potassium magnesium antimonide KMgSb (P4/nmm) by r²SCANh -> energy of formation -0.78 eV per atom
BaAgTlC₃S₂ (P3̄m1) by r²SCAN+rVV10 -> net moment 0.00 μB per atom
CuAl2Cl7 (P-421m) by HSE06 -> calculated band gap 4.49 eV
silver zinc aluminum telluride AgZn₂AlTe₄ (I4̄) by HSEsol -> calculated least direct gap 1.86 eV, density 5.58 g/cm³, energy above competing phases 11 meV/atom
potassium sodium niobium oxide KNaNb₂O₄ (R3̄m) by r²SCAN+rVV10 -> net moment 0.00 μB per atom
intermetallic MgAuGa₂ (P6₃mc) by r2SCAN -> density 8.11 g/cm³, cohesive energy 2.88 eV/atom, states at Fermi level 0.30 per eV per atom
CoTiO3 (R3c) by r²SCAN+U -> lead of the best altermagnetic order over the best other 3.7 meV per magnetic atom
CuMgAlCl6 (P1) by r²SCAN+rVV10 -> energy of formation -1.67 eV per atom
lithium bismuth telluride LiBiTe₂ (P3m1) by rev-vdW-DF2 -> energy of formation -0.50 eV per atom
lithium gallium selenide LiGaSe₂ (P4₁2₁2) by r²SCAN+rVV10 -> volume 23.9 Å³ per atom [measured: LiGaSe2 (Pna21): volume = 22.98 Å³/atom (diffraction)]
Na₃Mg₂SbO₆ (C2/m) by G0W0 with the Bethe-Salpeter equation (from r²SCAN) (remark: estimated for the indirect exciton, with the direct one at 5.70 eV) -> calculated optical gap by G0W0 and the Bethe-Salpeter equation 5.58 eV
Li7Lu8AgO16 (Cm) by HSE06 -> energy of formation -2.91 eV per atom
Co2SiO4 (Pmn21) by r²SCANh -> band gap by r2SCANh 3.54 eV, excess of the least direct gap over the band gap by r2SCANh 0.00 eV
iron vanadium molybdenum oxide Fe₃V₃Mo₂O₁₈ (P2₁/m) by r²SCAN+U -> density 2.68 g/cm³, energy above competing phases 28 meV/atom
malayaite (CaSnSiO₅) by r²SCANh -> calculated least direct gap 5.33 eV, calculated band gap with spin-orbit coupling 5.25 eV, density 4.55 g/cm³, energy above competing phases -4 meV/atom [measured: density = 4.3 g/cm³ (malayaite)]
MgI2O8 (C2/c) by r2SCAN -> calculated band gap 1.98 eV
BiBrF₈ (P2/c) by r²SCAN+D4 -> net moment 0.00 μB per atom
magnesium zirconium sulfide MgZrS₂ (P6₃/mmc), spin-restricted by r2SCAN -> volume 17.6 Å³ per atom
Li3PS4 (R3c) by r2SCAN -> net moment 0.00 μB per atom
LiSmS2 (R-3m) by vdW-DF-cx -> density 4.37 g/cm³, energy above competing phases 43 meV/atom
scandium iridium silicide ScIrSi (Pnma) by the RPA on formation and cohesion (on PBEsol's orbitals) -> formation energy by the RPA -1.15 eV per atom
ScNiBeN (P4/nmm) by PBE -> energy of formation -0.97 eV per atom
MgCu2-type ZrW₂ by r2SCAN -> energy of formation -0.14 eV per atom
K₃Fe₂O₃(PO₄) (P1) by PBE -> net moment 0.00 μB per atom